DFT results

| Formula | Space group | Case | Method | Remark | Result | lab value |
|---|---|---|---|---|---|---|
| YSi2 | - | (110) thin film, thickness ≈ 8 Å, La substituted for the outermost Y | HSE06 hybrid DFT | - | density of states within about 0.2 eV of the Fermi level 0.352 states/eV per atom | - |
| Zr4MnRh3 (110) surface | P4/mmm, No. 123 | 9.1 Å thick film | r²SCAN+rVV10 | - | work function 4.09 eV | - |
| LaScFe2O6 | R3, No. 146 | neutral Sc-on-Fe antisite defect (Sc_Fe) (site 1 of 2), calculated in a cell of 40 atoms | r2SCAN meta-GGA | - | mean outward shift of the defect site's first shell of neighbours 0.047 Å; largest shift of a host atom 0.074 Å | - |
| Zr4NbCN4 | Cm | neutral Zr vacancy (site 1 of 4), 30-atom cell | GGA-PBEsol | - | density of states within about 0.4 eV of the Fermi level 0.266 states/eV per atom | - |
| SrAuCuGe2 | I-4m2 | (100) surface, 8.7 Å film | r²SCAN+SOC | - | theoretical band gap 0.00 eV | - |
| Co3NiSi8 | P4/mmm, No. 123 | As substituting for Si (As_Si) (next to 2 Co and 2 Ni), 1 in every 32 substituted | HSE12 | - | density of states within about 0.4 eV of the Fermi level 0.185 states/eV per atom | - |
| HfZr2S3Se3 | Cm, No. 8 | - | PET-MAD-S 1.6 (machine-learned potential) | doubtful: it includes the strain energy of another functional's geometry | formation energy -1.69 eV/atom | - |
| wolframite-type MgMoO4 | - | Si substituting for O (Si_O) (next to 1 Mg and 2 Mo), 1 in every 16 substituted | vdW-DF-cx | doubtful | theoretical widest gap near the Fermi level 0.767 eV | MgMoO4 (C2/m): optical gap = 4.97 eV (the energy at which the edge's Urbach tails converge, from 100 to 500 K, by optical absorption, on a single crystal) |
| Sr2CuO2ClI (100) surface | I4mm, No. 107 | 5.9 Å thick film | GGA-PBEsol | - | density of states within about 0.2 eV of the Fermi level 0.450 states/eV per atom | - |
| ZrTiSb2 | P21 | neutral Zr-on-Sb antisite (next to 6 Sb, 3 Ti and 4 Zr), 32-atom cell | r²SCAN+SOC | - | density of states within about 0.4 eV of the Fermi level 0.621 states/eV per atom | - |
| BaLa2Pt (11-20) surface | R-3m, No. 166 | 10.6 Å thick film | HSE06 hybrid DFT | - | theoretical band gap 0.00 eV | - |
| CaNbPd6 | P4/mmm, No. 123 | Mg substituting for Ca (Mg_Ca), 1 in every 4 substituted | HSE06 hybrid DFT | - | substitution energy -0.01 eV | - |
| V7Ge | Pm-3, No. 200 | Al substituting for Ge (Al_Ge), 1 in every 4 substituted | vdW-DF2 | - | density of states within about 0.4 eV of the Fermi level 1.113 states/eV per atom | - |
| SrAgIn2 | Cmcm | neutral In-on-Ag antisite, 32-atom cell | HSE06 hybrid DFT | - | density of states within about 0.4 eV of the Fermi level 0.304 states/eV per atom | - |
| Hf2Ti3Al2C3 | R-3m, No. 166 | neutral C vacancy (V_C) (next to 6 Ti), calculated in a cell of 40 atoms | GGA-PBEsol | - | density of states within about 0.4 eV of the Fermi level 0.411 states/eV per atom | - |
| Sc5RhIn4 | P4/mmm, No. 123 | - | GGA-PBEsol | doubtful | magnetic moment 0.04 μB/atom | - |
| SrPtCuGa2 | P4/nmm, No. 129 | - | WC | - | density of states within about 0.4 eV of the Fermi level 0.464 states/eV per atom | - |
| Li2CaMgCl6 | R3, No. 146 | Ag substituting for Mg (Ag_Mg), 1 in every 4 substituted | PET-OMat-S (machine-learned potential) | - | substitution energy 4.19 eV | - |
| W3Mo2 | Fmmm, No. 69 | - | DFT-LDA | - | theoretical band gap 0.00 eV | - |
| Pb4SnSe2Te3 (010) surface | Cm, No. 8 | 6.7 Å thick film | HSEsol | - | ionization potential 4.83 eV | - |
| ScTaGa | P4/nmm, No. 129 | - | BEEF-vdW | - | theoretical band gap 0.00 eV | - |
| L12 Ni3Ge | Pm-3m | Nb substituting for Ni, 1 in 24 | r²SCAN+rVV10 | - | substitution energy 0.88 eV | - |
| Y2TiNbGe2 | P-4m2, No. 115 | - | r2SCAN meta-GGA | - | density of states within about 0.4 eV of the Fermi level 0.731 states/eV per atom | - |
| Hf2Co6B | P4/mmm | V substituting for Hf, 1 in 8 | r2SCAN meta-GGA | doubtful | substitution energy 1.06 eV | - |